First-principles data

| Compound | Space group | System | expt. | Theory | Remark | Result |
|---|---|---|---|---|---|---|
| TiMoSe2Te2 | Pm, monoclinic | 1 GPa | - | PBE+D3(BJ) | - | distance from tellurium to the furthest atom in its first coordination sphere 2.768 Å; volume strain εV -2.190 % |
| SnSi3C4 | P3m1, trigonal | +0.75% (0001) biaxial strain | - | DFT (PBE) | - | lowest zone-center optical phonon frequency (negative if imaginary) 115.5 cm-1; relative permittivity εr (electronic contribution, averaged over directions) 7.839 |
| Sn2PtS2Se4 | P3m1, trigonal | - | - | rev-vdW-DF2 | - | lattice constant a 3.773 Å; lattice parameter c 16.93 Å; crystal density 6.465 g/cm³; average nearest-neighbor distance 2.621 Å |
| LuRu3B2 | P6/mmm, hexagonal | -3% (0001) biaxial strain | unstrained LuRu3B2 (hexagonal CeCo3B2 type, P6/mmm): a = 5.439 Å | r2SCAN meta-GGA | - | lattice constant a 5.282 Å; lattice parameter c 3.075 Å; crystal density 11.17 g/cm³; average nearest-neighbor distance 2.313 Å; smallest first-neighbour distance of lutetium 3.049 Å; distance from lutetium to the furthest atom in its first coordination sphere 3.075 Å |
| Ti3C2 MXene | P63/mmc | - | - | rSCAN | doubtful: it includes the strain energy of another functional's geometry | enthalpy of formation -0.9 eV per atom |
| Li2TaVO6 | R3, rhombohedral | - | - | HSE06+D3(BJ) | - | theoretical band gap 3.9 eV |
| InGaSeTe | P-6m2, hexagonal | -0.5% (0001) biaxial strain | - | PET-OMat-S+D3(BJ) (machine-learned potential) | without LO-TO splitting | highest phonon wavenumber at q = 0 (without LO–TO splitting) 273 cm-1 |
| Ga5P4As | I-4m2, tetragonal | - | - | PET-OMAD-S (machine-learned potential) | - | enthalpy of formation -0.4 eV per atom |
| GaTaCGe | R3m, rhombohedral | - | - | DFT (PBEsol) | - | near-Fermi-level density of states (DOS, window half-width ≈ 0.2 eV) 0.503 states/eV per atom; mean Fermi velocity ⟨vF⟩ 4.486 10⁵ m/s |
| yttrium niobate (YNbO4) | P21/c, monoclinic | -0.5% (100) biaxial strain | unstrained YNbO4 (C2/c): density 5.52 g/cm³ | DFT (PBEsol) | - | lattice constant a 5.831 Å; lattice parameter b 4.930 Å; lattice parameter c 5.735 Å; crystal density 5.283 g/cm³; average nearest-neighbor distance 2.002 Å; smallest first-neighbour distance of niobium 1.936 Å |
| Zn2InAl3O8 | Cm | -1.5% biaxial strain in the (100) plane | - | PBE+D3(BJ) | - | effective mass of electrons 0.29 mₑ |
| Ga2PAs | Pmn21, orthorhombic | +2% (001) biaxial strain | - | DFT-LDA | - | volume 21 A^3/atom |
| In5Ga3Te8 | C2, monoclinic | +0.8% (100) biaxial strain | - | HSE06@PBE | doubtful: the k-points may have missed a band edge, or a crossing of bands | theoretical band gap 0.6 eV |
| chalcopyrite copper indium diselenide | - | +1% (001) biaxial strain | unstrained CuInSe2 (chalcopyrite, I-42d): density 5.77 g/cm³; unstrained CuInSe2 (I-42d): a = 5.78 Å (experimental value quoted from Parkes et al.) | DFT (PBEsol) | - | lattice constant a 5.825 Å; lattice parameter c 11.45 Å; crystal density 5.749 g/cm³; average nearest-neighbor distance 2.457 Å; smallest first-neighbour distance of copper 2.402 Å; distance from copper to the furthest atom in its first coordination sphere 2.402 Å |
| Nb4V2BC4 | C2/m | - | - | DFT (PBE) | - | max. atomic spin moment ms 0.000 Bohr magnetons |
| Na2BiPO6 | R-3, rhombohedral | - | - | DFT (PBEsol) | - | volume 11 A^3/atom |
| Ta3VO8 | P2/m, monoclinic | -1% (001) biaxial strain | - | DFT (PBE) | - | near-Fermi-level density of states (DOS, window half-width ≈ 0.4 eV) 0.415 states/eV per atom; spin polarization near the Fermi level 34.84 %; max. atomic spin moment ms 1.984 Bohr magnetons; mean in-plane stress σ∥ (positive = tensile) -2.380 GPa |
| WSSe | - | two-dimensional (2D) nanosheet | - | PBEsol+SOC | doubtful | conduction band minimum below the vacuum level 3.4 eV |
| PtCu | P4/mmm, tetragonal | 12 GPa | - | DFT (PBEsol) | without LO-TO splitting | highest phonon wavenumber at q = 0 (without LO–TO splitting) 268 cm-1 |
| GeSi2N4 | I-42d | - | - | DFT (PBE) | - | volume 10 A^3/atom |
| MgZn2O3 | P3m1, trigonal | -0.75% (0001) biaxial strain | - | r2SCAN meta-GGA | - | volume 12 A^3/atom |
| LaSi2TaO8 | I-4m2 | at 2.5 GPa | - | DFT (PBE) | - | theoretical band gap 3.0 eV |
| yttrium orthoaluminate perovskite | - | - | - | r2SCAN meta-GGA | doubtful: it includes the strain energy of another functional's geometry | total-energy difference E − E_Pm-3m -120.8 meV atom⁻¹ |
| scandium aluminate (ScAlO3) | R-3, rhombohedral | ordering with R3 symmetry, 36% of pairs unlike | ScAlO3 (Pnma): longitudinal speed of sound 9.25 km/s (polycrystal, bulk density 4.15 g/cm3); ScAlO3 (perovskite, Pnma): shear modulus 140 GPa (isotropic aggregate) | rigid-ion Morse (force field) | - | G_Hill 79.45 GPa; Hill Young's modulus EH 213.8 GPa; largest normal-mode wavenumber at the simulation cell's Brillouin-zone center 870.8 cm-1; E − E(R3c ordering) 39.90 meV atom⁻¹; isotropic Poisson ratio (VRH) 0.345; longitudinal wave velocity of the polycrystalline aggregate 9.264 km s⁻¹ |
| GeSiC2 | P-4m2 | - | - | B3LYP | - | theoretical band gap 3.1 eV |
| orthorhombic MgSiN2 | Pna21 | - | - | DFT (PBEsol) | - | distance from nitrogen to the furthest atom in its first coordination sphere 1.762 Å |
| IrCoAl4 | Cmmm, orthorhombic | uniaxially strained by -0.75% along [100] | - | AM05 | - | near-Fermi-level density of states (DOS, window half-width ≈ 0.2 eV) 0.431 states/eV per atom |
| 1T-platinum diselenide | - | - | density 9.53 g/cm³, a = 3.732, c = 5.072 Å (CdI2 type) | PBE+D3(BJ) | - | crystal density 9.918 g/cm³; average nearest-neighbor distance 2.527 Å; lattice constant a 3.773 Å; lattice parameter c 4.794 Å; mean distance d_avg of the 3 nearest atoms from the Se site 2.527 Å |
| t-hafnium oxide | - | - | - | DFT (PBE) | doubtful: it includes the strain energy of another functional's geometry | total-energy difference E − E_Pca21 27.27 meV atom⁻¹ |
| Ti3PtSi4 | Pm | - | - | r2SCAN meta-GGA | doubtful: it includes the strain energy of another functional's geometry | enthalpy of formation -0.6 eV per atom |
| Ti2Nb4Fe7 | R-3m | - | - | DFT (PBE) | - | max. atomic spin moment ms 1.550 Bohr magnetons |
| Ge3Sn3N8 | R-3m | - | - | rSCAN | - | hole eff. mass (directional harmonic avg.) 0.702 mₑ |